Compound & Symmetry & System & Theory & Result & measured \\
\hline
ZnInAlS$_{4}$ & I$\bar{4}$ & - & DFT-HSE06 & computed min. direct gap 3.389 eV & - \\
IrSnTe & P2$_{1}$/c & in the IrSnSe lattice & HSE12 & computed min. direct gap 1.317 eV & - \\
CuBiSe$_{2}$ & R3m & - & DFT-HSE06 & computed min. direct gap 0.662 eV & - \\
SnGe2Si5 & P-42m & - & DFT-HSE06 & computed min. direct gap 0.725 eV & - \\
In$_{3}$Al$_{3}$Sb$_{2}$As$_{4}$ & P3m1 & at 1 GPa & DFT-HSE06 & computed min. direct gap 0.923 eV & - \\
2H-BaNiO3 & P63/mmc & -1% uniaxial strain along [0001] & DFT-HSE06 & computed min. direct gap 3.339 eV; E$_{strained}$ − E$_{unstrained}$ 1.153 meV atom⁻¹; tension-positive uniaxial stress -2.817 GPa & - \\
WSSe & R3m & +1.5% biaxial strain in the (0001) plane & BEEF-vdW & computed min. direct gap 1.506 eV & WSSe (alloy, P63/mmc): optical gap 1.77 eV (1 layer, micro-photoluminescence peak) \\
Hf$_{3}$GeO$_{8}$ & I$\bar{4}$2m & - & DD-RSH-CAM & computed min. direct gap 7.752 eV & - \\
Rb$_{2}$CuAuC$_{4}$ & Pmmm & at 1.5 GPa & TASK & computed min. direct gap 2.389 eV & - \\
LaAuO & P4/nmm & - & HISS & computed min. direct gap 0.696 eV; directional harmonic mean hole mass ⟨1/m$_{h}$*⟩⁻¹ 0.564 m₀; G$_{VRH}$ 23.65 GPa; Hill-averaged Young's modulus 64.37 GPa; elastic stiffness c11 129.2 GPa; elastic stiffness c12 49.70 GPa & - \\
Mg$_{2}$ZnO$_{3}$ & C2/c & - & DFT-HSE06 & computed min. direct gap 4.869 eV & - \\
CaSr$_{2}$Sb$_{2}$ & P$\bar{3}$m1 & - & GW (G0W0 from r2SCAN) & computed min. direct gap 1.565 eV & - \\